At the DFT (r2SCAN) level, the Mn3Fe9Rh(01-1) surface [P1] shows a surface energy of 2.3 J/m2. At the DFT (r2SCAN) level, Ag3PS4 [Pmn21] shows an E_b (hydrogenic acceptor) of 188.2 meV, an effective Bohr radius of a hydrogenic acceptor of 4.2 Å, a shallow-donor binding energy in the hydrogenic effective-mass approximation of 42.1 meV, a hydrogenic donor radius of 18.6 Å and an effective static dielectric constant seen by a point charge of 9.2. At the r2SCAN+rVV10 level, YSc2AsTe3 [P21/m] shows an incompressibility of 50 GPa. According to DFT (r2SCAN), the Y3In(10-13) surface [P63/mmc] has a work function Φ of 3.3 eV. According to DFT (r2SCAN), Sr2Pt4SiAs2 [I-4m2] has a V/N of 20 Å^3/atom. According to DFT (r2SCAN), the (001) surface of Ruddlesden-Popper Ba2PbO4 [I4/mmm] has a surface energy of 0.6 J/m2. At the DFT (r2SCAN) level, MgSc2Si2O8 [P21/c] shows an E_f of -3.4 eV atom⁻¹. According to hybrid DFT (HSE06), AgCdInS3 [C222] has a computed band-gap energy of 1.5 eV. At the hybrid DFT (HSE06) level, Si2Te [Cmcm] shows a computed E_g (direct) of 0.13 eV and a computed E_g^SOC of 0.12 eV. According to an optimally tuned hybrid with spin-orbit coupling, Na4WO5 [P-1] has a computed band-gap energy of 6.0 eV. According to hybrid DFT (HSE06), LuZnFeO4 [R3m] has a computed band-gap energy of 3.2 eV. At the the RPA on formation and cohesion (on r2SCAN's orbitals) level, Cd6SnO8 [Fm-3m] (remark: from white Sn) shows a random-phase-approximation (RPA) formation energy of -1.40 eV atom⁻¹. At the r2SCAN+rVV10 level, LaAsP4 [P21/m] (remark: no self-trapped carrier was found) shows a self-trapping energy for holes of 0.00 eV. At the the study of a defect (r2SCAN, against HSE06's band edges) level, P-site Ge in Ga2BiP [I-42d] shows an E_form (mid-gap Fermi level, growth conditions favoring the defect) of 0.11 eV. According to r2SCAN+rVV10, Pd32B [Pm-3m] (no spin) has a mass density of 11.84 g/cm^3, a cohesive energy per atom of 4.53 eV atom⁻¹ and a density of states at the Fermi energy of 1.91 per eV per atom. At the DFT (r2SCAN) level, Ba4CoO6 [R-3c] shows an incompressibility of 84 GPa. At the DFT (r2SCAN) level, the Cu11Al9(010) surface [P2/m] (remark: on the CuAl side of (010), next to Al, at a higher saddle than the lowest, with the bond at 1.23 Å) shows a transition-state (TS) energy for N2 splitting at the r2SCAN level of 0.82 eV. According to hybrid DFT (HSE06), Li2Ba2HfSe5 [C2/m] has a computed E_g (direct) of 1.93 eV and a mass density of 5.41 g/cm^3. According to r2SCAN+D4, HfGe16Si15S48 [P1] has a V/N of 24 Å^3/atom. According to DFT (r2SCAN), Nb4Ni5Sn5 [I-4] has a computed band-gap energy of 0.7 eV. At the a learned potential, on slabs that it relaxed and DFT didn't level, Sr3MnTi2O9 [P-3m1] shows a ⟨γ⟩_Wulff (MLIP-relaxed slabs, not DFT-relaxed) of 1.429 J/m2, a fractional contribution of the dominant facet family to the Wulff surface area, using MLFF-relaxed rather than DFT-relaxed slabs of 25 %, a flatness of the Wulff construction from slabs optimized with a machine-learned interatomic potential and not with DFT of 1.03, a Wulff shape elongation (MLIP-relaxed slabs, no DFT relaxation) of 1 and an ECS sphericity from MLFF-relaxed slabs without DFT relaxation of 0.97. At the DFT-PBEsol level, BaAu5 [P6/mmm] (compare: mixture) shows a volume calculated with the PBEsol functional of 21.38 Å^3/atom and a formation energy calculated with the PBEsol functional of -0.438 eV atom⁻¹. When BaAu5 (P6/mmm) is measured, the volume is 21.23 Å³/atom (diffraction). According to DFT (r2SCAN), the (332) surface of Ho3Co4Ga4 [I-43m] (no spin) has a surface energy of 1.7 J/m2. At the r2SCAN+U level, the inverse spinel MgFe2O4(110) surface [P4122] (remark: may be polar) shows a surface energy of 1.6 J/m2.